Simulation summary

compound & space group & system & expt. & theory & volume [Å³ per atom] \\
\hline
Ba2MnO3 & Immm & - & Ba2MnO3 (Cc): volume 17.88 Å³/atom (diffraction) & r2SCAN+rVV10 & 16.9 \\
InBN2 & P-4m2 & at 1.5 GPa & - & PET-MAD-S 1.6+D3(BJ) (machine-learned potential) & 9.8 \\
Cd2Zn3S2Se3 & Imm2 & -2.25% uniaxial strain along [010] & - & MACE-MPA-0 (machine-learned potential) & 24.3 \\
rhombohedral ordered Sn$_{0.25}$Si$_{0.75}$ & R$\bar{3}$m & - & - & DFT-HSE06 & 23.4 \\